Computed values

trigonal InGaPSb (P3m1) was studied in SevenNet-0 (machine-learned potential), where its atomic volume equals 28.1 Å^3/atom. monoclinic ordered Ta₀.₅Nb₀.₅Ru (P2/m) was studied in PET-OMat-S (machine-learned potential), where its atomic volume equals 16.1 Å^3/atom. Within PET-OMat-S (machine-learned potential), NiFe (R-3m) is found to have an atomic volume of 11.2 Å^3/atom. Experiment gives NiFe (P4/mmm) a volume of 11.49 Å³/atom (diffraction). Within DFT-PBE, monoclinic YSc₄N₅ (C2/m) is found to have an atomic volume of 12.2 Å^3/atom. Within PET-MAD-S 1.6 (machine-learned potential), monoclinic YSc₂GaAlN₅ (Cm) is found to have an atomic volume of 11.2 Å^3/atom. orthorhombic ScCoSi (Fmmm) was studied in PET-OMat-S (machine-learned potential), where its atomic volume equals 14.7 Å^3/atom. hcp Co was studied in DFT-PBE, where its atomic volume equals 10.8 Å^3/atom. Measurements on it find a volume of 11.07 Å³/atom (diffraction). Within DFT (r2SCAN), orthorhombic WSnS₄ (Imma) is found to have an atomic volume of 22.9 Å^3/atom. Within DFT-PBEsol, SrCd2Sb2 (C2/m) is found to have an atomic volume of 29.7 Å^3/atom. In experiments on SrCd2Sb2 (P-3m1), the volume is 30.04 Å³/atom (diffraction). orthorhombic GaAl₅As₆ (Pmm2) was studied in SevenNet-l3i5 (machine-learned potential), where its atomic volume equals 23.7 Å^3/atom. orthorhombic Fe₃Ni (Cmmm) was studied in DFT-PBEsol, where its atomic volume equals 11.0 Å^3/atom. hcp Cu was studied in DFT-PBEsol, where its atomic volume equals 11.4 Å^3/atom. Experimentally, Cu (Fm-3m) has a volume of 11.60 Å³/atom (diffraction). orthorhombic PtNiGeSi (Pmc2₁) was studied in DFT-PBEsol, where its atomic volume equals 14.0 Å^3/atom. orthorhombic ClF₃ (Cmc2₁) was studied in DFT (LDA), where its atomic volume equals 12.9 Å^3/atom. In the lab, ClF3 (P21/c) shows a volume of 16.09 Å³/atom (diffraction). Within DFT (LDA), tetragonal Pb₂HfTiO₆ (I4mm) is found to have an atomic volume of 12.8 Å^3/atom. HfSnO4 (Cmmm) was studied in DFT-PBE, where its atomic volume equals 12.7 Å^3/atom. Within MACE-MPA-0 (machine-learned potential), tetragonal HfZrSi₂O₈ (I4̄m2) is found to have an atomic volume of 11.2 Å^3/atom. Within PBEsol+D3, zinc-blende GaP (F4̄3m) is found to have an atomic volume of 20.1 Å^3/atom. As measured, it has a volume of 20.24 Å³/atom (diffraction). monoclinic InGaAlP₃ (Cm) was studied in DFT-PBE, where its atomic volume equals 22.6 Å^3/atom. Within MACE-MPA-0 (machine-learned potential), LiFe6Ge4 (R-3m) is found to have an atomic volume of 13.0 Å^3/atom. When LiFe6Ge4 (R-3m) is measured, the volume is 13.13 Å³/atom (diffraction). Within r2SCAN+D3(BJ)-ATM, orthorhombic ordered Pt₂Si₀.₅Ge₀.₅ (Cmmm) is found to have an atomic volume of 15.9 Å^3/atom. tetragonal CoPt₃Ni₂ (P4/mmm) was studied in PET-OMat-S (machine-learned potential), where its atomic volume equals 13.4 Å^3/atom. Within PET-OMAD-S (machine-learned potential), Cu2ClI (Pmc21) is found to have an atomic volume of 22.3 Å^3/atom. Within DFT-PBE, La2AlLuO6 (Pm) is found to have an atomic volume of 15.2 Å^3/atom.